DFT results

Compound  Symmetry  Functional  V/N [Å^3/atom]  experimental value
hcp Al  P63/mmc  rVV10  16.5  Al (Fm-3m): volume = 16.60 Å³/atom (diffraction)
GaAlBi2 intermetallic  P-4m2  DFT-PBE  33.5  -